Calculated properties

With HSE06 hybrid DFT, we obtain for the (101) tetragonal FeSi2 surface (11.9 Å thick film) a WF of 4.66 eV. When FeSi2 (Cmce) is measured, the work function is 4.7 eV (film, ultraviolet photoelectron spectroscopy).
With HSE06 hybrid DFT, we obtain for the (010) facet of Sr4Cu2Al3 intermetallic [#12] (6.0 Å thick film) a WF of 2.61 eV.
Calculations on the (100) facet of cadmium mercury telluride (Cd2HgTe3) [#44] (9.2 Å thick film) with HSE06 hybrid DFT yield a mean nearest-neighbour (NN) spacing of 2.784 Å, a slab thickness d between the centres of the outermost atoms of 7.448 Å and a smallest interatomic separation of 2.777 Å.
With WC, we obtain for the (100) H2InPO5 surface [#2] (10.4 Å thick film) a calculated minimum direct energy gap of 1.680 eV.
Calculations on Nb_Hf (site 1 of 3) in hafnium vanadium sulfide (Hf3VS8) [#10] (sublattice concentration 1/6) with rVV10 yield a substitution energy E_sub of 1.75 eV.
With DFT (PBEsol), we obtain for Pd5S [P-1] an incompressibility of 180 GPa.
Calculations on a neutral Sr vacancy (4-fold site) in Sr6ZnBi2 [P31m] (27-atom cell, from the pure elements) with HSE06 hybrid DFT (remark: doubtful: it includes the strain energy of another functional's geometry) yield a formation enthalpy of 0.45 eV.
With r2SCAN meta-GGA, we obtain for Ca_Ba^{0} (site 1 of 4) in Ba9SrCa2 intermetallic [#123] (24-atom simulation cell, with respect to the elemental phases) a formation enthalpy of 0.15 eV.
With DFT (PBEsol), we obtain for the (100) CsRbSb2S4 surface [#5] (19.7 Å thick film) an ionization potential of 4.53 eV.
With SevenNet-0+D3(BJ) (machine-learned potential), we obtain for Ba3ZnN2O [P4/mmm] a volume of 22.1 A^3/atom.
With PET-MAD-S 1.6 (machine-learned potential), we obtain for SrCuSi2 [P21/m] (remark: doubtful: this method may have relaxed the cell to another structure than the given one) a volume of 19.1 A^3/atom.
With r2SCAN+SOC, we obtain for the (10-10) facet of RhAl2 intermetallic [#189] (6.1 Å thick film) an electronic DOS in a window of about ±0.2 eV centered on the Fermi energy of 0.419 states/eV per atom.
Calculations on the (100) facet of potassium sulfide (K2S3) [#36] (10.8 Å thick film) with DFT (PBEsol) yield an E_surf of 0.28 J m⁻².
Calculations on BaCaGa intermetallic [#129] with rVV10 yield an electronic DOS in a window of about ±0.2 eV centered on the Fermi energy of 1.687 states/eV per atom.
With rVV10, we obtain for As substituting for Se (site 3 of 3) in Ta2PdSe6 [C2/m] (1 in 30) a substitution energy E_sub of 1.26 eV.
Calculations on the (110) facet of Hf2ZrNi intermetallic [#123] (8.9 Å thick film) with DFT-LDA (remark: doubtful: it includes the strain energy of another functional's geometry) yield an E_surf of 1.91 J m⁻².
With PBEsol+DMFT, we obtain for the (010) facet of CoCu2Al intermetallic [#12] (5.4 Å thick film) a largest paramagnetic-state d-shell local moment at long times of 1.474 Bohr magnetons, a largest equal-time local magnetic moment of any d shell of 1.760 Bohr magnetons and a ratio of the quasiparticle effective mass to the band mass of 5.039.
Calculations on Ba2CaSnTe4 [P2/m] with HSE06 hybrid DFT yield a CBM effective mass of 0.39 m₀.
With r2SCAN meta-GGA, we obtain for Ag5PdAl intermetallic [#1] an electronic DOS in a window of about ±0.4 eV centered on the Fermi energy of 0.299 states/eV per atom and an alloy formation enthalpy from the R-3 parent compounds Ag6Al and Pd6Al of -31.21 meV per atom.
Calculations on nickel tin antimonide (Ni12Sn3Sb) [#123] with HSE06 hybrid DFT (remark: doubtful: it includes the strain energy of another functional's geometry) yield an E_form of -0.17 eV per atom.
With DFT (PBEsol), we obtain for Co5Pt2Pd intermetallic [#139] an electronic DOS in a window of about ±0.4 eV centered on the Fermi energy of 1.159 states/eV per atom, a spin polarization around the Fermi energy of -59.81 % and a largest local magnetic moment (spin contribution) of 1.844 Bohr magnetons.
Calculations on Mn3Cr5Co intermetallic [#44] with MACE-MPA-0 (machine-learned potential) yield a θD^el of 499.9 K.
With r2SCAN+D3(BJ)-ATM, we obtain for Ca_Sr^{0} in strontium calcium gallium germanide (Sr2CaGa2Ge2) [#71] (35-atom supercell) an electronic DOS in a window of about ±0.4 eV centered on the Fermi energy of 0.271 states/eV per atom.
With DFT-LDA, we obtain for Y_Mo in 2H-MoSe2 [#194] (sublattice concentration 1/8) (remark: doubtful: the moment doesn't fit the electron count, so bands are partly filled on this k-mesh) a total spin moment ms of the cell of 1.889 Bohr magnetons and a largest local magnetic moment (spin contribution) of 0.461 Bohr magnetons.
Calculations on the (10-10) Ta2AlC MAX phase surface (8.0 Å thick film) with DFT (PBEsol) yield a calculated Eg of 0.00 eV. Measurements on bulk Ta2AlC (211 MAX phase, P63/mmc) find a band gap of 0 eV (a metal, no gap).
With r2SCAN+rVV10, we obtain for the (110) facet of vanadium carbide (V3C) [#63] (8.4 Å thick film) an E_surf of 3.80 J m⁻².
Calculations on a two-dimensional crystal of hafnium tin selenide (Hf2SnSe6) [#12] (2 monolayers) with r2SCAN+D3(BJ) yield an ionization potential of 6.11 eV.
With r2SCAN+rVV10, we obtain for the (010) facet of hafnium niobium cobalt silicide (HfNbCoSi2) [#12] (5.7 Å thick film) a calculated Eg of 0.00 eV.
Calculations on Pd_Ca^{0} in Ca2MnPd9 intermetallic [#123] (24-atom supercell) with PBEsol+DMFT yield a largest paramagnetic-state d-shell local moment at long times of 4.097 Bohr magnetons and a largest equal-time local magnetic moment of any d shell of 4.167 Bohr magnetons.
With SevenNet-0 (machine-learned potential), we obtain for Nb_Hf (site 1 of 2) in Hf4C2SbAs [#187] (sublattice concentration 1/16) a substitution energy E_sub of 0.69 eV.
Calculations on the (010) facet of cesium selenide (Cs2Se) [#43] (19.2 Å thick film) with DFT (PBEsol) yield a conduction band minimum below the vacuum level of 0.95 eV.
Calculations on the (100) facet of magnesium manganese selenide (Mg2MnSe3) [#44] (8.4 Å thick film) with DFT-LDA (remark: not the ground state) yield a calculated Eg of 1.18 eV.